DFT results

Compound	Symmetry	Method	Mean atomic volume [Å3/atom]	experimental value
orthorhombic ZrCl₃	Cmcm, orthorhombic	r2SCAN+D4	24.8	ZrCl3 (C2/m): volume = 40.84 Å³/atom (diffraction)
orthorhombic KPbBr₃	Cmcm, orthorhombic	r2SCAN+rVV10	33.9	-
Gd2Zn17	R-3m	r2SCAN	15.6	volume = 16.19 Å³/atom (diffraction)
Li2TiVO4	Imma	r2SCAN+U	9.1	-
tetragonal Eu₂Rh₁₁H₆	P4/mmm, tetragonal	r2SCAN	12.4	-
EuCr2SiB5	Imm2	PBE	10.3	-
rhombohedral Y₂Co₁₇	-	r2SCAN	12.6	-
tetragonal SrCdBi₂	I4/mmm, tetragonal	r2SCAN	31.8	-
monoclinic FrCs₂AgAt₄	Cm, monoclinic	r2SCAN	51.8	-
trigonal Co₃Be₂Si	P-3m1, trigonal	r2SCAN	9.1	-
rhombohedral LiCoCl₃	R3c, rhombohedral	r2SCAN+U+rVV10	18.7	-
cubic Mg₃Pd	Fm-3m, cubic	PBE	18.4	Mg3Pd (P63cm): volume = 19.39 Å³/atom (293 K, diffraction)
trigonal Eu₂CuAlSn₂	P3m1, trigonal	r2SCAN+rVV10	24.4	-
orthorhombic NbV₃O₈	Immm, orthorhombic	r2SCAN+U	10.4	-
orthorhombic CsYHgF₆	Pmmm, orthorhombic	r2SCAN	22.4	-
orthorhombic KZnNiF₇	Imma, orthorhombic	r2SCAN	13.8	-